Computed values

Ti2Ir3CuSi4 in P-4m2 was studied in OFR2, where its cell volume per atom equals 14.6 Å3/atom.
FeIr$_{2}$Al$_{4}$ in I4/mmm, #139 (on the lattice of FeCo2Al4) was studied in DFT-r2SCAN, where its mean nearest-neighbor separation equals 2.454 Å and its mean distance d$_{avg}$ of the 8 nearest atoms from the Ir site equals 2.454 Å.
TiVN2 in R-3m (-2.25% biaxial strain in the (0001) plane) was studied in DFT-PBEsol, where its cell volume per atom equals 8.6 Å3/atom.
In$_{2}$Ga$_{2}$AsSb$_{3}$ in R$\bar{3}$m, #166 was studied in DFT (LDA) (remark: doubtful), where its D(E) averaged from about 0.2 eV below to about 0.2 eV above E$_{F}$ equals 0.559 states/eV per atom.
Ru$_{4}$SiGe in Pmn2$_{1}$, #31 was studied in TASK, where its D(E) averaged from about 0.4 eV below to about 0.4 eV above E$_{F}$ equals 0.756 states/eV per atom.
Within DFT-PBEsol, Zn$_{2}$SiTe$_{4}$ in I$\bar{4}$2m, #121 is found to have a calculated band gap of 1.14 eV.
Within DFT-r2SCAN, Ag3CuAl4 in Pmmm is found to have a crystal density of 6.584 g/cm³, a mean nearest-neighbor separation of 2.745 Å, a length of lattice vector a of 3.884 Å, a unit-cell parameter b of 4.003 Å, a c lattice constant of 8.032 Å and a mean distance d$_{avg}$ of the 14 nearest atoms from the Ag site of 2.971 Å.
In experiments on MgGeO3 (C2/c), the volume is 10.88 Å³/atom (293 K, diffraction). Within MACE-MPA-0+D3(BJ) (machine-learned potential), MgGeO$_{3}$ in P2$_{1}$/m, #11 is found to have a cell volume per atom of 12.3 Å3/atom.